Computed values

FeB-type TiB
functional: DFT (PBEsol)
volume per atom: 10.4 Å3/atom
measured: volume 10.67 Å³/atom (diffraction)

Ba2SbSnP (P2_1/m, no. 11)
functional: r2SCAN meta-GGA
volume per atom: 38.1 Å3/atom